formula; space group; system; method; volume [Å³/atom]; experiment
YCu2Sn2; P4/nmm, No. 129; -2% equibiaxial strain in (001); HSE12s; 20.2; -
CoPt2Cu; P4/mmm, No. 123; -; BEEF-vdW; 13.9; -
Pb2CdSnTe4; R3m; -; PET-OMAD-S (machine-learned potential); 31.1; -
Mg6Te5Se; C2/m, No. 12; -; DFT-PBEsol; 24.8; -
Ta3Ni; Pm-3n, No. 223; -; DFT-PBEsol; 16.0; -
Ba2ZnSeO6; Fm-3m, No. 225; -; BEEF-vdW; 13.3; -
Na2ScInCl6; R3, No. 146; ordered R3 structure with 25% unlike-atom pairs; SevenNet-0 (machine-learned potential); 27.1; -
Mn2NiAl3; P4/mmm; -; SOGGA; 12.3; -
Hf2TiV2Se10; P-3m1, No. 164; -; rVV10; 23.2; -
ScGaO3; R-3; -; MACE-MPA-0 (machine-learned potential); 11.1; -
C9H9ClO3; P2_1, No. 4; at p = 1.5 GPa; r2SCAN+D3(BJ); 9.0; C9H9ClO3 (P21) at ambient pressure: volume = 10.29 Å³/atom (122 K, diffraction)
Ca3In2O5Se; P4/mmm, No. 123; -; DFT (LDA); 15.7; -
ZrTiGeSi3; C2, No. 5; -; DFT-PBEsol; 15.5; -
Na2LaSbSe4; P2/m, No. 10; -; DFT-PBEsol; 26.6; -
BaMn2O8; P-3m1, No. 164; -; PET-OMat-S+D3(BJ) (machine-learned potential); 17.3; -
YTiPd6; Pmm2; -; SevenNet-l3i5 (machine-learned potential); 16.7; -